Simulation summary

SrCuP in P-6m2 / WC / calculated band gap 0.00 eV
ZrMoMgC in P63mc / AM05 (remark: doubtful: it includes the strain energy of another functional's geometry) / formation energy -0.26 eV/atom
Ta4ReWMnCr in Pmm2, 3/3 superlattice / r²SCAN / density of states within about 0.4 eV of the Fermi level 0.567 states/eV per atom
ordered GaSe0.5S0.5 in P63mc / vdW-DF-cx (remark: doubtful: it includes the strain energy of another functional's geometry) / formation energy -0.65 eV/atom
Mn2CoRhZn4 in P4/mmm, 1/1 superlattice / MACE-MPA-0 (machine-learned potential) / bulk modulus 139 GPa
indium orthovanadate in Cmcm / GGA-PBEsol / volume 13.5 Å³/atom [experiment: volume = 13.53 Å³/atom (diffraction)]
InBiTe2 in R-3m / r2SCAN+D3(BJ) / formation energy -0.29 eV/atom
LiNbFeSn in F-43m / DD-r2SCANH / calculated band gap 1.00 eV
Co2AsTe2, two-dimensional structure, 2L, θ = 180°, Te atop Te / r2SCAN+rVV10 / density of states within about 0.2 eV of the Fermi level 0.444 states/eV per atom / binding energy of the two layers 0.251 J/m²
Ca2Eu2As2O in Cmm2, 2 + 2 superlattice / GGA-PBEsol / density of states within about 0.4 eV of the Fermi level 1.444 states/eV per atom / spin polarisation near the Fermi level 97.93 % / largest spin moment on one atom 6.773 μB
CaMgSbI, sheet / PET-OMat-S+D3(BJ) (machine-learned potential) / formation energy -1.13 eV/atom
Sc8FeRuCo2 in P422, 1/1 superlattice / PET-OMat-S (machine-learned potential) / shear modulus (Hill average) 19.44 GPa / Young's modulus (Hill average) 54.14 GPa / Poisson's ratio (Hill average) 0.392 / longitudinal speed of sound in a polycrystal 4.879 km/s / transverse speed of sound in a polycrystal 2.053 km/s / elastic Debye temperature 258.9 K
FrKAgAuTe2 in P3m1, 1/1 superlattice / GGA-PBEsol / elastic Debye temperature 151.6 K
ordered Sn0.5Si0.5O2 in Cmmm / HSE / calculated band gap 4.24 eV
magnesium metastannate in Cmcm / HSE / formation energy -1.98 eV/atom
In8BiSb in P-3m1, 2/2 superlattice / GGA-PBEsol (remark: doubtful: differences from other cells or methods may come from unequal k-meshes, smearings or other settings) / density of states within about 0.4 eV of the Fermi level 0.455 states/eV per atom